DFT results

The (100) surface of RbBi2Br7 (P-1) (14.7 Å film) was studied in HSE06, where its theoretical smallest direct gap equals 3.251 eV. A (110) slab of Sr₂Zr₃O₈ (C2/m, #12) (d_slab = 16.9 Å) was studied in HISS, where its theoretical smallest direct gap equals 6.112 eV. TiCl₂ (R3m, #160) was studied in HSE06+D3(BJ), where its theoretical smallest direct gap equals 1.553 eV and its hole mass (harmonic mean over directions) equals 0.665 m_e. CaAg₂SiSe₄ (I222, #23) was studied in MS-PBEl, where its theoretical smallest direct gap equals 0.851 eV. Within HSE06, SrTiF6 (Fm-3m) is found to have a theoretical smallest direct gap of 7.222 eV. A (010) slab of CuCdAlS₃ (Cm, #8) (d_slab = 5.7 Å) was studied in HISS, where its theoretical smallest direct gap equals 2.838 eV. Within BEEF-vdW, ordered ZnSe₀.₂Te₀.₈ (Cm, #8) is found to have a theoretical smallest direct gap of 1.134 eV. Within LDA, AgAlSe₂ (R-3m, #166) is found to have a theoretical smallest direct gap of 1.161 eV. In the lab, AgAlSe2 (chalcopyrite, I-42d) shows a band gap of 2.55 eV. A (010) slab of In₂S₃ (P2₁/m, #11) (d_slab = 13.6 Å) was studied in HSE06, where its theoretical smallest direct gap equals 2.304 eV. Experimentally, bulk In2S3 (β, tetragonal, spinel type, I41/amd) has a smallest direct gap of 2.03 eV. A two-dimensional (2D) nanosheet of ordered Hf₀.₈Zr₀.₂Se₁.₆Te₀.₄ (Cm, #8) (2L) was studied in HSE06+D3(BJ), where its theoretical smallest direct gap equals 0.451 eV. SnZnSe₂ (P6₃mc, #186) was studied in HSE06+D3(BJ), where its theoretical smallest direct gap equals 1.172 eV. Within HSE12s, a (100) slab of Rb₂SrSnTe₄ (I-42m, #121) (d_slab = 13.0 Å) is found to have a theoretical smallest direct gap of 2.094 eV. The (100) surface of Al5NP3As (Imm2) (7.5 Å film) was studied in HSE12s, where its theoretical smallest direct gap equals 1.679 eV. Within r2SCAN, the (010) surface of In2Al3P4Sb (Cm) (6.1 Å film) is found to have a theoretical smallest direct gap of 0.933 eV. Within HSE06+D3(BJ), HfSnSSe₃ (Pm, #6) (remark: doubtful) is found to have a theoretical smallest direct gap of 1.348 eV. Within HSE06, a (010) slab of Sr₂CdTeO₆ (C2/m, #12) (d_slab = 5.7 Å) is found to have a theoretical smallest direct gap of 2.676 eV. When bulk Sr2CdTeO6 (P21/c) is measured, the band gap is 3.8 eV (powder, diffuse reflectance). Within HISS+SOC, the (010) surface of ScPb2BiO6 (P21/c) (11.7 Å film) is found to have a theoretical smallest direct gap of 3.018 eV. Within HISS, a (010) slab of MgBe₂Te₃ (Cc, #9) (d_slab = 18.9 Å) is found to have a theoretical smallest direct gap of 3.151 eV. Within HISS, Li₂CaAg₂As₂ (R-3m, #166) (remark: doubtful) is found to have a theoretical smallest direct gap of 0.845 eV. Within HSE06, the (10-10) surface of BaPdO3 (P63mc) (14.7 Å film) is found to have a theoretical smallest direct gap of 3.527 eV. YBO2Se (Cmc21) was studied in HSE06, where its theoretical smallest direct gap equals 3.870 eV. The (11-20) surface of SrHOCl (P63mc) (10.3 Å film) was studied in HISS, where its theoretical smallest direct gap equals 6.534 eV. A (010) slab of Ag₂HgSnS₃Te (Cm, #8) (d_slab = 12.3 Å) was studied in HISS, where its theoretical smallest direct gap equals 2.071 eV. A two-dimensional (2D) nanosheet of ordered Mg₀.₅Cd₀.₅I₂ (P2/m, #10) (2L) was studied in HSE06+D3, where its theoretical smallest direct gap equals 3.351 eV.